Formula & Space group & Case & Functional & Remark & Result & lab value \\
\hline
Cs2PdBr4 & P4/mmm & - & HSE06 & - & theoretical min. direct gap 2.86 eV & - \\
YPtSb & F-43m & start: r²SCAN & G0W0@r2SCAN & - & lowest direct r2SCAN+G0W0 bandgap 0.61 eV; energy of the minimum direct gap above E_g in r²SCAN-based G₀W₀ 0.00 eV & band gap 0.16 eV (high-temperature resistivity) \\
Sr3CrO5 & P63mc & - & r2SCAN+U & - & volume 16.7 Å^3/atom & - \\
Mn3Al8O18 & R-3 & - & r2SCAN+U & the magnetic order is undecided & maximum local moment m_max 2.54 Bohr magnetons; net magnetization 0.14 T; energy by which FM order is favored over the best competing order -17 meV per magnetic atom & - \\
CsLuCdTe3 & Cmcm & - & HSE06 & - & formation energy -1.23 eV/atom & - \\
ScTa2W3Pt2 & P4/mmm & - & PBE & - & volume 17.3 Å^3/atom & - \\
CrWO3F & C2 & - & r2SCAN+U & - & ρ_calc 7.48 g cm⁻³; formation energy with respect to competing phases 72 meV/atom & - \\
HgTeI & P21/c & - & r2SCAN+rVV10 & - & theoretical band gap 0.51 eV & - \\
TcMnSb & Cm & - & r2SCAN & - & formation energy 0.04 eV/atom & - \\
KB3CN2 & Amm2 & - & r2SCAN & - & ρ_calc 2.03 g cm⁻³; atomisation energy per atom 6.15 eV/atom & - \\
Ca2BN5 & R-3m & - & PBE & - & net magnetic moment μ 0.00 μB/atom & - \\
V2Co3Si & P63/mmc & spin-paired calculation & r2SCAN & - & volume 11.2 Å^3/atom & - \\
U3Ir4Ge4 & Immm & - & r2SCAN & the magnetic order is undecided & net magnetic moment μ 0.00 μB/atom & - \\
Na3Pd4Tl2 & Immm & - & r2SCAN & - & net magnetic moment μ 0.00 μB/atom & - \\
Sr2PI2 & C2/m & gap: HSE06, wavelength: 589, thickness: 500 & r2SCAN with independent particles and HSE06's gap & - & α at λ = 589 nm 1.64 per μm; theoretical maximum solar cell efficiency for a film 500 nm thick 18.6 %; high-frequency dielectric constant ε_∞ in the independent-particle approximation 4.84 & - \\
Ti3Ru & Fm-3m & - & PBEsol & - & volume 15.0 Å^3/atom & - \\